DFT results

Compound, Space group, Case, Method, Remark, Result, experiment
ordered PbS0.4Se0.2Te0.4, No. 107, +3% biaxial strain parallel to (110), r²SCAN, -, E_strain 14.21 meV per atom; average of the two in-plane principal stresses (tension taken as positive) 2.251 GPa, -
MgTiGe2O7, No. 5, -, HSE06+BSE, -, E_b (lowest direct exciton) 1.548 eV; optical gap (lowest bright exciton) 3.929 eV; RI at 589 nm (incl. excitons) 1.986, -
Na2FeSnSe4, No. 82, -, MACE-MPA-0 (machine-learned potential), not the ground state, G_Hill 5.32 GPa; Young's modulus (Voigt–Reuss–Hill average) 14.83 GPa; c11 47.70 GPa; c12 25.27 GPa; c13 25.72 GPa; c33 20.91 GPa, -
GaInCr2O8, P-3m1, -, MS-PBEl, doubtful, electron effective mass 2.78 m₀, -
ScMnIr, No. 74, -, PET-OMat-S (machine-learned potential), doubtful: it relaxed to a cell whose proportions differ from the given one's by over 8%, heat of formation -0.6 eV/atom, -
CsBe4As3, P4/mmm, -, LDA (VWN), -, electron effective mass 0.36 m₀, -
CaCu2O3, No. 59, +0.5% biaxial strain parallel to (001), HSE, -, DOS near E_F (about ±0.4 eV) 0.201 states/eV per atom; E_strain 0.405 meV per atom; average of the two in-plane principal stresses (tension taken as positive) 0.993 GPa, -
Hf2InN, No. 166, -, PET-OMat-S (machine-learned potential), -, G_Hill 70.07 GPa; Young's modulus (Voigt–Reuss–Hill average) 179.8 GPa; c11 250.6 GPa; c12 81.38 GPa; c13 87.79 GPa; c33 227.4 GPa, -
Sc2SeO5, No. 39, -, HSE06+D3(BJ), -, calculated minimum direct band gap 5.169 eV, -
Cd4HgZnS6, No. 156, -, GGA-PBEsol, -, calculated minimum direct band gap 0.650 eV, -
TaRuCo2, No. 139, +1.6% biaxial strain parallel to (001), PET-OMat-S (machine-learned potential), -, mean atomic volume 13 Å³/atom, -
nickel, No. 229, -, BEEF-vdW, -, DOS near E_F (about ±0.2 eV) 1.680 states/eV per atom; ⟨v_F⟩ 2.616 10⁵ m/s; spin polarization near the Fermi level -70.12 %; largest local spin magnetic moment μ_spin 0.556 μB, "Ni (Fm-3m): ordered moment = 0.6 μB (for Ni, reduced to saturation at 0 K)"
PdPt3Ga8, No. 221, -, SevenNet-l3i5 (machine-learned potential), -, G_Hill 3.27 GPa; Young's modulus (Voigt–Reuss–Hill average) 9.71 GPa; c11 93.06 GPa; c12 91.02 GPa; c44 6.77 GPa; Voigt-Reuss-Hill Poisson ratio ν_VRH 0.482, -
RuPd3Ir2Si3, No. 44, -, PET-OMat-S (machine-learned potential), -, heat of formation -0.5 eV/atom, -
ordered In0.25Ga0.25Al0.5P, No. 160, -, GGA-PBEsol, -, mean atomic volume 22 Å³/atom, -
titanite-type CaGe2O5, C2/c, +5.4% shear strain between [100] and [010], WC, -, calculated minimum direct band gap 2.638 eV, -
Sc2TlSe, No. 160, -, GGA-PBEsol, -, heat of formation -1.0 eV/atom, -
C8H8Br4, No. 14, at p = 2 GPa, rVV10, -, calculated bandgap 3.0 eV, -
C4H11NO2Te, No. 31, -, TPSS, -, electron effective mass 0.98 m₀, -
RhGe4, No. 152, -, PET-OMat-S (machine-learned potential), -, bulk modulus B_0 93 GPa, -
ordered TaPtSi0.5Ge0.5, No. 6, -, MACE-MPA-0 (machine-learned potential), -, heat of formation -0.4 eV/atom, -
15R-carborundum, -, -, OFR2, -, hole effective mass (harmonic mean over directions) 0.600 m₀, "SiC (6H, P63mc): hole mass = 1 m_e"
C11H20N2O3, No. 1, -, rVV10, -, mean atomic volume 8 Å³/atom, "volume = 8.64 Å³/atom (298 K, diffraction)"
Y4In2O, No. 11, -, MACE-MPA-0 (machine-learned potential), -, G_Hill 22.96 GPa; Young's modulus (Voigt–Reuss–Hill average) 59.37 GPa; Voigt-Reuss-Hill Poisson ratio ν_VRH 0.293; longitudinal wave velocity of the polycrystalline aggregate 3.815 km/s; S-wave velocity of the polycrystalline material 2.065 km/s; Debye temperature derived from elastic moduli 230.1 K, -